DFT results

When a 2D sheet of TiVP2S6 is calculated with PBE (remark: doubtful), the magnetic moment is 0.10 μB/atom.

When BaSrLaRuO6 (R3, #146) (biaxial ε_∥ = -4.5%, (0001) plane) is calculated with AM05, the magnetic moment is 0.30 μB/atom.

We ran HSEsol on Zr11VO24 (Pmm2, #25) (biaxial ε_∥ = +1%, (001) plane) and found that its magnetic moment is 0.03 μB/atom.

We ran PBE on CoIr2 (P-3m1) (+1% biaxial strain in the (0001) plane) and found that its magnetic moment is 0.53 μB/atom.

When FeNiCdZn (Pmm2, #25) (biaxial ε_∥ = +2.4%, (001) plane) is calculated with revPBE, the magnetic moment is 0.80 μB/atom.

We ran PBE on Fe3Co2Ni (P4/mmm, #123) and found that its magnetic moment is 2.05 μB/atom.

In experiments on FePd (alloy, Fm-3m), the saturation moment per atom is 1.685 μB (magnetic induction). When iron palladium (P63/mmc, #194) is calculated with PBEsol, the magnetic moment is 1.59 μB/atom.

When Fe5Cu4Pt (P4/mmm, #123) is calculated with PBEsol, the magnetic moment is 1.35 μB/atom.

When zinc chromite (I41/amd, #141) is calculated with PBE, the magnetic moment is 0.00 μB/atom.

We ran r2SCAN on WTi3O8 (C2/m) (+2% biaxial strain in the (001) plane) and found that its magnetic moment is 0.17 μB/atom.

In experiments on unstrained CrTe (P63/mmc), the saturation moment per atom is 1.2 μB (extrapolated to 0 K). We ran BLYP on NiAs-type chromium(II) telluride ((0001) biaxial strain, ε_∥ = -3%, ε_⊥ = 0) and found that its magnetic moment is 1.96 μB/atom.

We ran PBE+U on V3SbF12 (Im-3m, #229) and found that its magnetic moment is 0.38 μB/atom.

We ran PBE0 on Li7Mn4CoO12 (C2, #5) (remark: not the ground state) and found that its magnetic moment is 0.58 μB/atom.

When CrFeZn2 (P4/mmm, #123) is calculated with PW91 (remark: not the ground state), the magnetic moment is 1.27 μB/atom.

When Ru2CoNi (P-6m2, #187) is calculated with LDA, the magnetic moment is 0.16 μB/atom.

We ran PBEsol on Cd2Mn2SeTe3 (Cm, #8) (biaxial ε_∥ = +1.5%, (001) plane) and found that its magnetic moment is 1.25 μB/atom.

When RuCo4Ni2 (Cm, #8) is calculated with LDA, the magnetic moment is 0.91 μB/atom.

When W3FeB8 (P3m1, #156) is calculated with LDA, the magnetic moment is 0.10 μB/atom.

When FeI2O6 (P21, #4) is calculated with r2SCAN, the magnetic moment is 0.00 μB/atom.

Experiment gives unstrained LiNi0.5Mn1.5O4 (cation-ordered cubic spinel, P4332) a saturation moment per atom of 0.4571 μB (powder, 2 K, VSM magnetization isotherm). We ran r2SCAN on Li2NiMn3O8 (R-3m, #166) (biaxial ε_∥ = +0.5%, (0001) plane) (remark: not the ground state) and found that its magnetic moment is 0.79 μB/atom.

When layered Li2MnO3 (biaxial ε_∥ = -1.5%, (001) plane) is calculated with LDA, the magnetic moment is 0.00 μB/atom.

We ran r2SCAN on CoAl2 (P-3m1, #164) and found that its magnetic moment is 0.27 μB/atom.

When GdFeNi3B (P6/mmm, #191) is calculated with PBE+U, the magnetic moment is 0.77 μB/atom.

When Li2MnTi3O8 (R-3m, #166) is calculated with r2SCAN, the magnetic moment is 0.00 μB/atom.